DFT results

Crystal, Symmetry, System, Theory, Remark, Result, experiment
Au4In2Sn, R-3m, -, PBEsol, -, length of lattice vector a 3.528 angstrom; cell parameter along the c axis 40.76 angstrom; crystal density 12.88 g/cm3; average nearest-neighbor distance 2.805 angstrom, -
BaSrPb, P4/nmm, on the lattice of BaCaPb, r²SCAN, -, Voigt–Reuss–Hill shear modulus 15.00 GPa; modulus of elasticity (Hill average) 38.96 GPa; C11 54.71 GPa; C12 12.58 GPa; C13 24.95 GPa; C33 58.40 GPa, -
GdMgAsO, P4/nmm, -, LDA+U+SOC, -, net spin moment 1.7 μB/atom, -
EuPt, #63, -, PET-OMat-S (machine-learned potential), -, lowest zone-centre optic mode frequency (negative when imaginary) 57.24 cm-1, -
BaPd2Zn5, #71, -, PET-OMat-S (machine-learned potential), -, Voigt–Reuss–Hill shear modulus 18.04 GPa; modulus of elasticity (Hill average) 46.34 GPa; Poisson's ratio (Hill) 0.285; longitudinal sound velocity vl (polycrystalline) 2.953 km/s; transverse elastic wave velocity in the polycrystal 1.620 km/s; elastic-constant Debye temperature TD 196.6 K, -
CaCoIn2, #63, in the CaIrIn2 lattice, r²SCAN, -, average nearest-neighbor distance 2.780 angstrom; average of the 9 shortest interatomic distances from the Co site 2.855 angstrom, -
Ga2Al2NP3, #8, -1% equibiaxial strain in (100), HSE06, -, average electron effective mass 0.33 m₀, -
NaNbO3, #221, -, r²SCAN, -, lowest zone-centre optic mode frequency (negative when imaginary) -185.5 cm-1, -
BaBe2CdB2O6F2, P-3, -, PBEsol, -, enthalpy of formation -2.7 eV/atom, -
LaH2Br, #166, -, PBEsol+D3(BJ), -, lowest zone-centre optic mode frequency (negative when imaginary) 46.21 cm-1, -
Ti3Pt3Ge2Si, #44, -1.6% equibiaxial strain in (001), PBEsol, -, calculated lowest direct bandgap 1.042 eV, -
Mo3Cr2, #123, -, BLYP, -, DOS within ~0.2 eV of EF 0.606 states/eV per atom, -
TiWAs2, Pmc21, -, WC, -, DOS within ~0.2 eV of EF 0.392 states/eV per atom, -
RuNi2Pt2Pd, #123, +1% equibiaxial strain in (001), PBEsol, -, length of lattice vector a 2.717 angstrom; cell parameter along the c axis 10.78 angstrom; crystal density 14.92 g/cm3; average nearest-neighbor distance 2.613 angstrom; shortest Ru–neighbor distance in the first coordination shell 2.696 angstrom; maximum first-shell bond length around ruthenium 2.717 angstrom, -
Mg2Sc2Hf, #139, -, PET-MAD-S 1.6 (machine-learned potential), -, average volume per atom 23 Å3/atom, -
SiGeS4, #17, -, CAM-B3LYP, -, calculated electronic band gap 6.8 eV, -
SnGe4Si7, #8, -1% equibiaxial strain in (010), PBEsol, -, maximum first-shell bond length around silicon 2.537 angstrom; perpendicular strain ε⊥ along the (010) normal 0.506 %, -
IrSbTe, #14, -, HSEsol, -, calculated electronic band gap 0.4 eV, -
Ba2Ag2HfSe4S, #8, -, PBEsol, doubtful: the gap is so narrow that the bands may be crossed or inverted, calculated electronic band gap 0.1 eV, -
Sr4Au3Sb, I4/mmm, +2% biaxial strain in the (001) plane, PET-OMAD-S (machine-learned potential), -, average volume per atom 29 Å3/atom, -
C17H15NO4, P1, at 4.5 GPa, rVV10, doubtful: the cell isn't fully relaxed, average volume per atom 8 Å3/atom, "C17H15NO4 (P1) at ambient pressure: volume 10.02 Å³/atom (293 K, diffraction)"
Sc2FeAlC, #123, -, PBEsol+DMFT, -, long-time d-shell moment in the paramagnet (maximum over sites) 0.404 Bohr magnetons; instantaneous d-shell moment (maximum over sites) 1.824 Bohr magnetons; mass enhancement m*/m 1.365, -
Ga6AlInAs7Sb, #8, "-1.5% [001] uniaxial strain, lateral dimensions fixed", PBEsol, -, calculated lowest direct bandgap 0.321 eV, -
Hf2ZrSiS8, #111, -, GAM, -, onset energy of strong light absorption (abs. coeff. 10/μm) 2.064 eV; 589 nm reflectivity 36.36 %; n at 589 nm 3.952; k at 589 nm 0.563; n at 193 nm 1.714; k at 193 nm 2.018, -